Simulation summary

| formula | space group | case | measured | theory | remark | result |
|---|---|---|---|---|---|---|
| SrZrO2S | P4mm | - | - | r2SCAN | - | lattice constant a 3.993 Å; lattice parameter c 5.814 Å; crystallographic density D_x 4.351 g/cm^3; mean nearest-neighbour distance 2.249 Å |
| Ca2MgO3 | Immm | at 1.5 GPa | - | r2SCAN | - | lattice constant a 3.225 Å; b-axis lattice constant 4.656 Å; lattice parameter c 9.757 Å; crystallographic density D_x 3.456 g/cm^3; mean nearest-neighbour distance 2.235 Å; minimum first-shell coordination distance d_min of O 2.186 Å |
| HfZrTa2Ge2 | I4mm | -0.5% uniaxial deformation along [110] | - | r2SCAN | - | lattice constant a 3.854 Å; lattice parameter c 14.83 Å; crystallographic density D_x 11.71 g/cm^3; mean nearest-neighbour distance 2.761 Å; minimum first-shell coordination distance d_min of Ge 2.773 Å; longest Ge–neighbour distance in the first coordination sphere 2.803 Å |
| ZnIn2TiO6 | R3 | - | - | r2SCAN | - | lattice constant a 5.313 Å; lattice parameter c 14.19 Å; crystallographic density D_x 6.301 g/cm^3; mean nearest-neighbour distance 1.968 Å; minimum first-shell coordination distance d_min of Zn 1.975 Å; longest Zn–neighbour distance in the first coordination sphere 1.975 Å |
| Al2Te5 | Cmc21 | +1% biaxial strain in the (001) plane | - | HSE06+D3 | - | lattice constant a 4.185 Å; b-axis lattice constant 16.20 Å; lattice parameter c 13.85 Å; crystallographic density D_x 4.893 g/cm^3; mean nearest-neighbour distance 2.656 Å; minimum first-shell coordination distance d_min of Te 2.565 Å |
| Pt5S3Se5Te2 | P3m1 | at 4 GPa | - | r2SCAN+D3(BJ) | - | lattice constant a 3.728 Å; lattice parameter c 24.01 Å; crystallographic density D_x 9.892 g/cm^3; mean nearest-neighbour distance 2.493 Å; minimum first-shell coordination distance d_min of S 2.434 Å; longest S–neighbour distance in the first coordination sphere 2.436 Å |
| ScRuCo2C | P4/mmm | (001) biaxial strain, ε = -2% | - | r2SCAN | - | lattice constant a 3.760 Å; lattice parameter c 4.062 Å; crystallographic density D_x 7.976 g/cm^3; mean nearest-neighbour distance 2.066 Å; minimum first-shell coordination distance d_min of Ru 2.031 Å; longest Ru–neighbour distance in the first coordination sphere 2.031 Å |
| NdHI2 | P63/mmc | - | - | rVV10 | - | lattice constant a 4.157 Å; lattice parameter c 15.36 Å; crystallographic density D_x 5.766 g/cm^3; mean nearest-neighbour distance 2.819 Å; minimum first-shell coordination distance d_min of I 3.239 Å; longest I–neighbour distance in the first coordination sphere 3.239 Å |
| Ta3WCo2 | Fmm2 | (001) biaxial strain, ε = +0.75% | - | r2SCAN | - | lattice constant a 4.940 Å; b-axis lattice constant 8.667 Å; lattice parameter c 8.435 Å; crystallographic density D_x 15.54 g/cm^3; mean nearest-neighbour distance 2.546 Å; minimum first-shell coordination distance d_min of W 2.599 Å |
| BaLaFeO4 | I4mm | - | - | r2SCAN | - | lattice constant a 3.913 Å; lattice parameter c 13.49 Å; crystallographic density D_x 6.371 g/cm^3; mean nearest-neighbour distance 2.138 Å |
| Mg2Pb3S5 | R-3m | - | - | r2SCAN | - | lattice constant a 3.979 Å; lattice parameter c 50.20 Å; crystallographic density D_x 6.011 g/cm^3; mean nearest-neighbour distance 2.811 Å; minimum first-shell coordination distance d_min of S 2.681 Å; longest S–neighbour distance in the first coordination sphere 2.969 Å |
| CaCuIn2 | Cmcm | - | a = 4.442, b = 10.68, c = 7.449 Å (diffraction, on the paper's own axes) | r2SCAN | - | lattice constant a 4.418 Å; b-axis lattice constant 10.79 Å; lattice parameter c 7.431 Å; crystallographic density D_x 6.252 g/cm^3; mean nearest-neighbour distance 2.785 Å; minimum first-shell coordination distance d_min of In 2.698 Å |
| Hf2ZrTiO8 | Cmm2 | - | - | r2SCAN | - | lattice constant a 6.754 Å; b-axis lattice constant 6.776 Å; lattice parameter c 6.336 Å; crystallographic density D_x 7.147 g/cm^3; mean nearest-neighbour distance 2.021 Å; minimum first-shell coordination distance d_min of Hf 2.061 Å |
| TiMoReS6 | Cm | at 4.5 GPa | - | r2SCAN+D3(BJ) | - | lattice constant a 14.72 Å; b-axis lattice constant 3.151 Å; lattice parameter c 6.810 Å; crystallographic density D_x 5.801 g/cm^3; mean nearest-neighbour distance 2.370 Å; minimum first-shell coordination distance d_min of Ti 2.366 Å |
| Y3C2 | P-3m1 | - | - | r2SCAN | - | lattice constant a 3.634 Å; lattice parameter c 9.306 Å; crystallographic density D_x 4.535 g/cm^3; mean nearest-neighbour distance 2.436 Å |
| In5As3SO2 | Pmm2 | +1.6% uniaxial deformation along [100] | - | r2SCAN | - | lattice constant a 4.030 Å; b-axis lattice constant 12.55 Å; lattice parameter c 5.745 Å; crystallographic density D_x 4.930 g/cm^3; mean nearest-neighbour distance 2.325 Å; minimum first-shell coordination distance d_min of As 2.580 Å |
| ZrRhPdAu | Pmmm | +0.8% uniaxial deformation along [010] | - | r2SCAN | - | lattice constant a 3.815 Å; b-axis lattice constant 4.052 Å; lattice parameter c 4.224 Å; crystallographic density D_x 12.65 g/cm^3; mean nearest-neighbour distance 2.783 Å; minimum first-shell coordination distance d_min of Zr 2.783 Å |
| CdHgS2 | P3m1 | - | - | r2SCAN | - | lattice constant a 4.180 Å; lattice parameter c 13.60 Å; crystallographic density D_x 6.086 g/cm^3; mean nearest-neighbour distance 2.554 Å |
| Sn2Si2CGe3 | Amm2 | -3% uniaxial deformation along [001] | - | r2SCAN | - | lattice constant a 3.897 Å; b-axis lattice constant 7.998 Å; lattice parameter c 10.93 Å; crystallographic density D_x 5.105 g/cm^3; mean nearest-neighbour distance 2.278 Å; minimum first-shell coordination distance d_min of Ge 2.338 Å |
| Pd2AgSn2 | P3m1 | - | - | r2SCAN | - | lattice constant a 4.465 Å; lattice parameter c 5.639 Å; crystallographic density D_x 9.518 g/cm^3; mean nearest-neighbour distance 2.714 Å |
| Ti6O | P-31m | (11-20) biaxial strain, ε = -2% | unstrained Ti6O (P-31m): a = 5.13, c = 4.74 Å (diffraction) | r2SCAN | - | lattice constant a 5.050 Å; lattice parameter c 4.631 Å; crystallographic density D_x 4.835 g/cm^3; mean nearest-neighbour distance 2.071 Å; minimum first-shell coordination distance d_min of Ti 2.060 Å; longest Ti–neighbour distance in the first coordination sphere 2.098 Å |
| YSc2In2N5 | Cm | (001) biaxial strain, ε = +1.5% | - | r2SCAN | - | lattice constant a 11.04 Å; b-axis lattice constant 3.341 Å; lattice parameter c 8.000 Å; crystallographic density D_x 6.212 g/cm^3; mean nearest-neighbour distance 2.261 Å; minimum first-shell coordination distance d_min of Sc 2.216 Å |
| Cs3RbLi2P2 | Pm | +3% uniaxial strain along [100] | - | r2SCAN | - | lattice constant a 6.761 Å; b-axis lattice constant 6.299 Å; lattice parameter c 6.858 Å; crystallographic density D_x 3.342 g/cm^3; mean nearest-neighbour distance 3.033 Å; minimum first-shell coordination distance d_min of Cs 3.640 Å |
| CdMgSTe | Pmm2 | - | - | r2SCAN | doubtful: a label or description may not fit the structure that was computed | lattice constant a 4.351 Å; b-axis lattice constant 4.374 Å |
| 4H-ZnS | P6_3mc | -1.2% uniaxial deformation along [11-20] | unstrained ZnS (4H, P63mc): a = 3.814, c = 12.46 Å; unstrained ZnS (wurtzite, P63mc): density = 4 g/cm³ | r2SCAN | - | lattice constant a 3.811 Å; lattice parameter c 12.49 Å; crystallographic density D_x 4.154 g/cm^3; mean nearest-neighbour distance 2.327 Å; minimum first-shell coordination distance d_min of S 2.327 Å; longest S–neighbour distance in the first coordination sphere 2.336 Å |
| M'-type YTaO4 | - | - | a = 5.295, b = 5.46, c = 5.108 Å (M' monoclinic, 300 K, P2/a setting, powder XRD, on the paper's own axes); YTaO4 (M' monoclinic, P2/c): density = 7.55 g/cm³ (lightly doped phosphor) | r2SCAN | - | lattice constant a 5.115 Å; b-axis lattice constant 5.459 Å; lattice parameter c 5.305 Å; crystallographic density D_x 7.532 g/cm^3; mean nearest-neighbour distance 1.974 Å; conventional unit cell angle β 96.47 deg |
| CuSc2O | R3m | +1.5% biaxial strain in the (0001) plane | - | r2SCAN | - | lattice constant a 3.215 Å; lattice parameter c 19.88 Å; crystallographic density D_x 4.745 g/cm^3; mean nearest-neighbour distance 2.376 Å; minimum first-shell coordination distance d_min of Sc 2.237 Å; longest Sc–neighbour distance in the first coordination sphere 2.323 Å |
| CdI2-type VI2 | - | - | a = 4.06 Å, density = 5 g/cm³ (CdI2 type, 293 K, pyknometry) | r2SCAN+D3(BJ) | - | lattice constant a 4.084 Å; lattice parameter c 6.707 Å; crystallographic density D_x 5.223 g/cm^3; mean nearest-neighbour distance 2.846 Å; mean separation ⟨d⟩ between iodine and its 3 closest neighbors 2.846 Å |
| ordered Sn0.25Ge0.625Si0.125 | P3m1 | - | - | r2SCAN | - | lattice constant a 4.152 Å; lattice parameter c 13.63 Å; crystallographic density D_x 5.129 g/cm^3; mean nearest-neighbour distance 2.490 Å; minimum first-shell coordination distance d_min of Sn 2.566 Å; longest Sn–neighbour distance in the first coordination sphere 2.668 Å |
| SrH2S2 | P-3m1 | - | - | r2SCAN+rVV10 | - | lattice constant a 4.625 Å; lattice parameter c 5.829 Å; crystallographic density D_x 2.365 g/cm^3; mean nearest-neighbour distance 1.674 Å |
| YAgS2 | P-42_1m | - | - | HSE06 | - | lattice constant a 6.546 Å; lattice parameter c 4.093 Å; crystallographic density D_x 4.940 g/cm^3; mean nearest-neighbour distance 2.635 Å; mean separation ⟨d⟩ between yttrium and its 6 closest neighbors 2.767 Å |
| PoGa2S4 | I4/m | +2.4% biaxial strain in the (001) plane | - | r2SCAN | - | lattice constant a 7.704 Å; lattice parameter c 6.129 Å; crystallographic density D_x 4.353 g/cm^3; mean nearest-neighbour distance 2.367 Å; minimum first-shell coordination distance d_min of S 2.298 Å; longest S–neighbour distance in the first coordination sphere 2.298 Å |